Computed values

Task: estimate the r²SCAN result for a (010)-oriented Ba₂In₂Bi₂P surface (No. 12) (4.3-Å-thick slab).
Answer: mean NN distance 2.790 Å, film thickness t from the outermost nuclear positions 2.366 Å and minimum distance between any two atoms 2.534 Å

Q: What does SCAN+rVV10 give for a neutral Ga vacancy (site 2 of 3) in Ga3Al3PAs5 (P1) (24-atom cell, from the pure elements) (remark: doubtful: it includes the strain energy of another functional's geometry)?
A: The E_f is 3.52 eV.

Q: What does GGA-PBEsol give for AlIn₃O₄ (No. 38)?
A: The arithmetic mean of the Voigt and Reuss shear moduli is 25.46 GPa, the VRH Young's modulus is 70.16 GPa, the Γ-point frequency of the computational cell's topmost phonon branch is 634.1 cm⁻¹, the InO–AlO mixing energy (I4/mmm endmembers as reference) is -19.45 meV atom⁻¹, the νH is 0.378 and the polycrystalline longitudinal sound velocity is 4.900 km/s.

Measurements on Si (Fd-3m) find a volume of 20.02 Å³/atom (298 K, diffraction).
Task: estimate the GGA-PBEsol result for Si (No. 12).
Answer: volume per atom 21.5 Å^3/atom

Q: What does GGA-PBEsol give for a (010)-oriented Sr₂Pt₂In surface (No. 15) (8.9-Å-thick slab)?
A: The WF is 3.12 eV.

Q: What does rVV10 give for an ultrathin sheet of PoBiBr (No. 156) (1L)?
A: The cleavage energy is 0.42 J/m².

Task: estimate the r²SCAN result for Cu3NbS2Te2 (Cmm2).
Answer: unit-cell parameter a 7.959 Å, b lattice parameter 8.290 Å and c-axis length 5.693 Å

Task: estimate the HSE06+D3(BJ) result for an ultrathin sheet of SnAs (No. 160) (1L).
Answer: valence band maximum below the vacuum level 5.78 eV

Q: What does rVV10 give for a (110)-oriented PtNiSb₄ surface (No. 10) (12.6-Å-thick slab)?
A: The D(E) averaged from about 0.2 eV below to about 0.2 eV above EF is 0.337 states/eV per atom.

Q: What does PBEsol+DMFT give for Mg2MoInO6 (R3)?
A: The long-time d-shell moment in the paramagnet (maximum over sites) is 0.835 μ_B and the instantaneous d-shell moment (maximum over sites) is 1.629 μ_B.

Q: What does GFN1-xTB (tight binding) give for an As_Si center (next to 4 C) in Si₂C (No. 119) (1 in every 20 substituted)?
A: The D(E) averaged from about 0.4 eV below to about 0.4 eV above EF is 0.143 states/eV per atom.

Q: What does optB88-vdW give for a neutral Sb vacancy (next to 2 Al and 2 In) in InAl3AsSb3 (Pm) (32-atom cell, from the pure elements) (remark: doubtful: it includes the strain energy of another functional's geometry)?
A: The E_f is 1.63 eV.